Simulation summary

- MgZrPdZn (F-43m, cubic), neutral V_Mg, 32-atom cell: OFR2 density of electronic states g(E) within roughly 0.4 eV on either side of the Fermi level 0.521 states/eV per atom
- Li2SnS2Se (Cmc21, orthorhombic): DFT-HSE06 V/N 23.4 Å³/atom
- Pt5PdZn2 (Pbam), neutral Pt vacancy (site 2 of 3), 32-atom cell: r2SCAN+SOC density of electronic states g(E) within roughly 0.4 eV on either side of the Fermi level 0.755 states/eV per atom
- BaSrCa2Pt (P4/mmm, tetragonal), neutral Ca_Ba, 30-atom cell: DFT-r2SCAN average displacement of first-nearest-neighbor atoms away from the defect site -0.082 Å, maximum displacement of a host atom from its unrelaxed position 0.099 Å
- FrK2F3 (P-3m1, trigonal), Cl_F (next to 6 K), 3.7% Cl: HSE12s calculated largest energy gap near the Fermi level 6.724 eV, calculated HOMO-LUMO energy gap ΔEHL 6.724 eV
- La2Ir4GeAs3 (P-4m2, tetragonal), neutral As_i, 30-atom cell, from the pure elements: PET-OMat-S (machine-learned potential) energy of formation 3.18 eV
- YAu2GaAl (P4/nmm, tetragonal), neutral V_Au (4-fold site), 30-atom cell, from the pure elements: MACE-MPA-0 (machine-learned potential) energy of formation 0.97 eV
- CsCaSbCl6 (P312, trigonal), Pb_Sb, 16.7% Pb: DD-PBE0 total spin magnetic moment of the cell 1 Bohr magnetons, largest local spin magnetic moment μ_spin 0.092 Bohr magnetons
- TaNb2WP4 (Pmm2, orthorhombic), neutral N_i, 32-atom cell: DFT-r2SCAN maximum displacement of a host atom from its unrelaxed position 0.131 Å
- La2Rh2In (P4/mbm), (100) surface, 3.8 Å film: DFT-HSE06 (remark: doubtful) electron work function 2.33 eV
- BaZnCl4 (Pbcn, orthorhombic), neutral V_Cl (site 1 of 2), 24-atom cell, from the pure elements: DFT-r2SCAN energy of formation 4.03 eV
- Hf3Zr3P2As2 (Cm, monoclinic): HISS V/N 19.6 Å³/atom
- CaZn4Al2 (I4/mmm, tetragonal), neutral N_i, 28-atom cell: DFT-r2SCAN maximum displacement of a host atom from its unrelaxed position 0.168 Å
- HfSnS4 (P3m1), neutral Hf-on-Sn antisite (site 1 of 2), 48-atom cell, from the pure elements: HSE06+D3(BJ) (remark: doubtful: it includes the strain energy of another functional's geometry) energy of formation -3.21 eV
- PtCoO2 (R-3m), Ge substituting for Co, 1 in 7: DFT-r2SCAN density of electronic states g(E) within roughly 0.4 eV on either side of the Fermi level 0.379 states/eV per atom
- α-V2O5 (Pmmn): DFT-r2SCAN (remark: doubtful: two programs disagree under PBEsol) lattice parameter c 4.271 Å [expt.: a = 3.571, b = 11.544, c = 4.383 Å (diffraction, on the paper's own axes)]